Computed values

Sb2O3 (Pccn) by DFT (PBE) → atomic volume 19 A^3/atom [experiment: volume = 16.56 Å³/atom (diffraction)]
mercury sulfide (Pnma, orthorhombic) by r2SCAN+rVV10 → atomic volume 24 A^3/atom [experiment: HgS (F-43m): volume = 25.05 Å³/atom (diffraction)]
α-cobalt sulfate by r2SCAN+U → atomic volume 11 A^3/atom [experiment: CoSO4 (Pnma): volume = 11.45 Å³/atom (diffraction)]
Ba4Ni3O9 (C2, monoclinic) by r2SCAN+U → atomic volume 14 A^3/atom
KCuF3 (Pm-3m) by r2SCAN meta-GGA → atomic volume 13 A^3/atom [experiment: KCuF3 (I4/mcm): volume = 13.49 Å³/atom (diffraction)]
NaCaBi (Pnma, orthorhombic) by r2SCAN meta-GGA → atomic volume 33 A^3/atom
ScAl(SH)2S2 (P1, triclinic) by r2SCAN+rVV10 → atomic volume 19 A^3/atom
CaAl2Se4 (R-3m) by r2SCAN+rVV10 → atomic volume 26 A^3/atom
NpCoB4 (Pbam, orthorhombic) by DFT (PBEsol) → atomic volume 9 A^3/atom
Nb2Fe4Co7 (R-3m, rhombohedral) by DFT (PBE) → atomic volume 12 A^3/atom
cobalt trifluoride (C2/c, monoclinic) by PBE+U → atomic volume 13 A^3/atom [experiment: CoF3 (R-3c): volume = 12.09 Å³/atom (diffraction)]
CoZn2Ga2 (Pn-3m) by r2SCAN meta-GGA → atomic volume 16 A^3/atom
W5Os3B2C5 (R3m, rhombohedral), ISPIN = 1 by r2SCAN meta-GGA → atomic volume 11 A^3/atom
Ni2CoSe3 (P63/mcm, hexagonal) by r2SCAN meta-GGA → atomic volume 16 A^3/atom
boron thiophosphate (I-4, tetragonal) by r2SCANh → atomic volume 19 A^3/atom [experiment: BPS4 (I222): volume = 22.15 Å³/atom (diffraction)]
NaAlSi (P4/nmm, tetragonal) by r2SCAN meta-GGA → atomic volume 21 A^3/atom [experiment: volume = 21.03 Å³/atom (diffraction)]
SrPa2O6 (C2/c, monoclinic) by r2SCAN meta-GGA → atomic volume 14 A^3/atom
K2P4O11 (Pba2, orthorhombic) by r2SCAN meta-GGA → atomic volume 15 A^3/atom
Ca2CrMoO6 (P21/c, monoclinic) by r2SCAN meta-GGA → atomic volume 11 A^3/atom
K2Ba4AuBi3 (I4/mmm, tetragonal) by HSE06 hybrid DFT → atomic volume 45 A^3/atom
Mn2Ni4GaGe (C2/m) by r2SCAN meta-GGA → atomic volume 12 A^3/atom
Mn2RuBr7 (C2/m, monoclinic) by r2SCAN+U+rVV10 → atomic volume 27 A^3/atom
Cs2Cu2ZrTe4 (P42/mcm, tetragonal) by DFT (PBE) → atomic volume 35 A^3/atom
TiRuP (P-62m) by r2SCAN meta-GGA → atomic volume 14 A^3/atom